Simulation summary

* Y5Si3B [P6_3/mcm]: r2SCAN mean atomic volume 22.5 A^3/atom
* ordered Ta1.5Nb1.5Si2 [Amm2], +1.6% biaxial (001) strain at constant perpendicular cell length: PBE mean nearest-neighbour (NN) spacing 2.573 angstrom, shortest Ta–X distance (X in the first shell) 2.624 angstrom, longest center-to-vertex distance in the Ta coordination polyhedron 2.727 angstrom
* ordered Ge0.25Si0.75O2 [P3]: PBE mh* (harmonic average over directions) 1.946 m_0
* BiOBr [Pnma], +1.5% (001) biaxial strain: PBEsol mh* (harmonic average over directions) 1.048 m_0, ΔE vs. the undeformed cell 2.560 meV per atom, average in-plane stress (tensile positive) 1.227 GPa
* stannite-type Cu2ZnSnSe4, +0.5% (100) biaxial strain: PBE cell length c 11.58 angstrom, density ρ 5.420 g/cm3, mean nearest-neighbour (NN) spacing 2.467 angstrom, shortest Zn–X distance (X in the first shell) 2.509 angstrom, longest center-to-vertex distance in the Zn coordination polyhedron 2.509 angstrom, strain perpendicular to the (100) plane -0.622 % [lab value: unstrained Cu2ZnSnSe4 (stannite, I-42m): a = 5.688, c = 11.341 Å (300 K), density 5.67 g/cm³ (298 K)]
* Au [Fm-3m]: PBE mean atomic volume 17.9 A^3/atom [lab value: volume 16.88 Å³/atom (293 K, diffraction)]
* Hf5ZrN6 [P2/m], +0.5% uniaxial strain parallel to [010]: PET-MAD-S 1.6 (machine-learned potential) mean atomic volume 11.7 A^3/atom
* beta-quartz SiO2, +1.5% (10-10) biaxial strain: HSE06@PBE theoretical bandgap energy 7.27 eV [lab value: unstrained SiO2 (α-quartz, P3121): band gap 8.9 eV]
* NbMoS4, 2D form, -0.75% in-plane uniaxial strain perpendicular to the shortest lattice vector: PBEsol in-plane lateral strain 0.191 %
* W4Ni2C [Fd-3m]: PBE magnetization M 0.00 μB/atom
* InPNi2O6 [R3]: PBE (remark: doubtful: it includes the strain energy of another functional's geometry) ΔHf -1.26 eV atom⁻¹
* LuTaO4 [P-4m2]: PBE theoretical lowest direct bandgap 2.652 eV
* Cd2SeTe [P3m1]: r2SCAN ΔHf -0.64 eV atom⁻¹
* Ga6NP5 [C222], +2.4% (001) biaxial strain: PW91 theoretical lowest direct bandgap 0.562 eV
* RbK2GdS3 [P2_13]: PBE+U maximum local spin moment 6.880 μB
* NaBiSn2O6 [R3], P = 4 GPa: LDA mh* (harmonic average over directions) 1.568 m_0
* Bi2OTeCl2 [P-4m2]: PBE0@PBE theoretical lowest direct bandgap 2.408 eV
* TaTi2C2Si [P-6m2]: r2SCAN mean atomic volume 12.3 A^3/atom
* MgHf2O5 [Cmcm], -2.4% uniaxial strain parallel to [010]: r2SCAN theoretical lowest direct bandgap 5.706 eV
* TiO2 [P3221]: PBEsol lowest zone-center optical phonon frequency (negative if imaginary) 11.65 cm⁻¹, mean high-frequency relative permittivity 3.664, long-wavelength index of refraction (isotropic average) 1.914, birefringence n∥ − n⊥ relative to the optic axis 0.036 [lab value: TiO2 (phase not stated): refractive index 2.71 (average index); TiO2 (rutile, P42/mnm): electronic permittivity 7.37 (weighted mean over directions), size of the birefringence 0.279 (single crystal, at 650 nm)]
* ordered GeS0.75Se1.25 [C2], +2% biaxial (001) strain at constant perpendicular cell length: LDA ΔE vs. the undeformed cell 3.871 meV per atom, average in-plane stress (tensile positive) 1.273 GPa
* layered Li2MnO3 [C2/m], +1.5% (001) biaxial strain: vdW-DF magnetization M 0.00 μB/atom
* VO2 [Fm-3m], P = 6 GPa: PBE mean atomic volume 8.8 A^3/atom [lab value: VO2 (P21/c) at ambient pressure: volume 9.79 Å³/atom (diffraction)]
* B-Ta2O5, P = 6 GPa: vdW-DF-cx (remark: doubtful) mh* (harmonic average over directions) 3.703 m_0
* ordered Mg0.4Zn0.6O [I-4m2], P = 3 GPa: PBE unit-cell edge length a 3.260 angstrom, cell length c 22.61 angstrom, density ρ 4.489 g/cm3, mean nearest-neighbour (NN) spacing 1.978 angstrom, shortest Mg–X distance (X in the first shell) 1.969 angstrom, longest center-to-vertex distance in the Mg coordination polyhedron 1.969 angstrom
* ordered BaS0.5Te0.5 [R-3m], -0.75% (0001) biaxial strain: HSE06@PBE theoretical bandgap energy 2.25 eV
* GeSb2SeTe3 [R3m], +2.4% uniaxial strain parallel to [0001]: PBEsol mean atomic volume 28.0 A^3/atom
* MgHgZnTe3 [C222]: PBEsol mean atomic volume 31.9 A^3/atom
* ordered K0.5Rb1.5NiO2 [Amm2], +2.4% (001) biaxial strain: HSE06 magnetization M 0.40 μB/atom
* ScGaN2 [P4/mmm]: SevenNet-0 (machine-learned potential) (remark: without LO-TO splitting) ω_max(Γ) 591 cm⁻¹
* YLuO3 [P3m1], +2.4% strain along [0001], no Poisson relaxation: MACE-MPA-0 (machine-learned potential) ΔE vs. the undeformed cell 4.429 meV per atom, σ (uniaxial, tension positive) 4.376 GPa
* ordered Sn0.25Si0.25Ge0.5 [Pm], ordering with Pm symmetry, 56% of pairs unlike: PET-MAD-S 1.6 (machine-learned potential) ΔHf 0.05 eV atom⁻¹